Computed values

Al2 Be2 O5 (Pna2_1) by r²SCAN => bulk modulus K 127 GPa
Ca1 Ge2 S2 (R-3m) by r2SCAN+rVV10 => bulk modulus K 59 GPa
WB (P-6m2) by r²SCAN => bulk modulus K 302 GPa [observed: WB (I41/amd): bulk modulus 381 GPa (powder, radial X-ray diffraction in a diamond anvil cell to 36 GPa)]
Co1 Ga3 Na4 O8 (R-3m) by r2SCAN+rVV10 => bulk modulus K 160 GPa
Cs2TiSnW2O8(AsO4)2 (P1) by r²SCAN => bulk modulus K 18 GPa
Cs1 Hf1 K1 O3 (Pnma) by r²SCAN => bulk modulus K 51 GPa
Er1 Hg3 Mg2 (P-3m1) by DFT-LDA => bulk modulus K 74 GPa
Bi1 Ca4 La1 Te4 (I4/m) by r²SCAN => bulk modulus K 41 GPa